Simulation summary

| Crystal | Space group | System | Theory | Remark | Result | experiment |
|---|---|---|---|---|---|---|
| MnFe<sub>2</sub>PtGe<sub>2</sub> | P3m1, No. 156 | - | MACE-MPA-0 (machine-learned potential) | without LO-TO splitting | maximum zone-center phonon frequency (no LO-TO splitting) 231 1/cm | - |
| Cd3ZnS4 | P-43m | +4.5% shear strain between [001] and [110] | PBEsol | without LO-TO splitting | maximum zone-center phonon frequency (no LO-TO splitting) 299 1/cm | - |
| L12 Pd<sub>3</sub>Sn | - | +1% uniaxial strain along [111] | MACE-MPA-0+D3(BJ) (machine-learned potential) | - | lowest q = 0 optical phonon frequency ν<sub>opt</sub> (minus sign if imaginary) 113.3 1/cm | - |
| SiGe | P3m1 | - | HSEsol | - | computed direct gap E<sub>g</sub>,dir 1.460 eV | - |
| GaPN<sub>2</sub>O | Cm, No. 8 | -3% biaxial strain in the (001) plane | PBEsol | - | first-shell P bond distance (max.) 1.643 angstrom; lattice strain perpendicular to the (001) planes 1.070 % | - |
| BaMn<sub>2</sub>Bi<sub>2</sub> | I4/mmm, No. 139 | on the lattice of BaMn2Sb2 | PBEsol | - | computed band-gap energy 0.0 eV | - |
| TaNbO<sub>5</sub> | Pm, No. 6 | +0.75% uniaxial strain along [001] | PBE | doubtful: the cell's symmetry or starting geometry may have kept it from a lower structure | electron effective mass m* 0.48 m_0 | - |
| MgNiH2 | P4/mmm | +1% biaxial strain in the (001) plane | PBE | - | D(E) averaged from about 0.2 eV below to about 0.2 eV above E<sub>F</sub> 0.178 states/eV per atom; mean magnitude of the group velocity on the Fermi surface 7.609 10⁵ m/s; mean in-plane stress σ<sub>∥</sub> (positive = tensile) 2.224 GPa | - |
| ordered Hf<sub>0.75</sub>Zr<sub>0.25</sub>SeTe | - | 2D sheet, -3% biaxial strain in its plane | PBE | - | strain energy per atom 19.09 meV/atom; mean in-plane stress (σ<sub>xx</sub> + σ<sub>yy</sub>)/2 (negative in compression) -2.492 N/m | - |
| cubic perovskite CsPbBr<sub>3</sub> | - | - | PBE+D3(BJ) | - | V/N 42 Å³ per atom | volume 40.45 Å³/atom (diffraction) |
| ordered In<sub>0.5</sub>Ga<sub>0.5</sub>Sb | P3m1, No. 156 | -2% biaxial strain in the (0001) plane | WC | - | lowest q = 0 optical phonon frequency ν<sub>opt</sub> (minus sign if imaginary) 28.38 1/cm | - |
| ordered LiTa<sub>0.5</sub>Nb<sub>0.5</sub>O<sub>3</sub> | C2, No. 5 | +2% uniaxial strain along [010] | PBEsol | - | computed direct gap E<sub>g</sub>,dir 3.817 eV | - |
| Mn<sub>2</sub>CoNiP<sub>2</sub> | Pmn2<sub>1</sub>, No. 31 | +4.5% biaxial strain in the (001) plane, other dimensions held | PBEsol | - | mean distance to the closest neighbouring atom 2.256 angstrom; shortest bond length from Co to its first coordination sphere 2.189 angstrom; first-shell Co bond distance (max.) 2.799 angstrom | - |
| BaSr<sub>2</sub>Ti<sub>3</sub>O<sub>9</sub> | P-3m1, No. 164 | +1% biaxial strain in the (11-20) plane | PBEsol | - | lattice strain perpendicular to the (11-20) planes -0.608 % | - |
| PtCuSn<sub>2</sub> | Pnnm, No. 58 | - | PBE | - | D(E) averaged from about 0.2 eV below to about 0.2 eV above E<sub>F</sub> 0.392 states/eV per atom | - |
| MnI<sub>2</sub> | C2/m, No. 12 | +1.6% uniaxial strain along [010], other dimensions held | SCAN | - | computed band-gap energy 2.3 eV | MnI2 (P-3m1): band gap 4.4 eV (film, 1 layer, scanning tunnelling microscopy and spectroscopy) |
| ReO3-type WO<sub>3</sub> | - | -0.5% biaxial strain in the (001) plane | r2SCAN | without LO-TO splitting | maximum zone-center phonon frequency (no LO-TO splitting) 608 1/cm | - |
| Co<sub>3</sub>Pd<sub>3</sub>In<sub>2</sub>Bi<sub>2</sub> | Pmm2, No. 25 | -1% biaxial strain in the (010) plane | PBEsol | - | D(E) averaged from about 0.2 eV below to about 0.2 eV above E<sub>F</sub> 0.754 states/eV per atom; near-E<sub>F</sub> spin polarization -27.48 %; max. atomic spin moment m<sub>s</sub> 1.308 μ_B; strain energy per atom 3.107 meV/atom; mean in-plane stress σ<sub>∥</sub> (positive = tensile) -2.842 GPa | - |
| Ta<sub>2</sub>Nb<sub>4</sub>C<sub>3</sub> | C2/m, No. 12 | C2/m order with 44% unlike pairs | PBE | - | E<sub>f</sub> -0.6 eV per atom | - |
| ordered W<sub>0.5</sub>Mo<sub>0.5</sub>S<sub>2</sub> | P-6m2, No. 187 | - | PBE+D3(BJ) | - | lowest q = 0 optical phonon frequency ν<sub>opt</sub> (minus sign if imaginary) 33.85 1/cm; mean high-frequency relative permittivity 12.17; long-wavelength index of refraction (isotropic average) 3.489 | - |
| MgZnHgTe3 | Imm2 | +1% biaxial strain in the (001) plane | r2SCAN | - | hole eff. mass (directional harmonic avg.) 0.248 m_0; strain energy per atom 0.985 meV/atom; mean in-plane stress σ<sub>∥</sub> (positive = tensile) 0.463 GPa | - |
| In<sub>2</sub>SSe<sub>2</sub> | P-3m1, No. 164 | +1% biaxial strain in the (0001) plane | HSE06 | - | computed direct gap E<sub>g</sub>,dir 1.241 eV | - |
| O3-NiO<sub>2</sub> | - | started as R-3m | PBE+D3(BJ) | - | V/N 11 Å³ per atom | - |
| BiAlO<sub>3</sub> | R3m, No. 160 | +1.5% uniaxial strain along [11-20], other dimensions held | PBE | - | hole eff. mass (directional harmonic avg.) 1.411 m_0; strain energy per atom 1.999 meV/atom; uniaxial stress (tension positive) 3.935 GPa | - |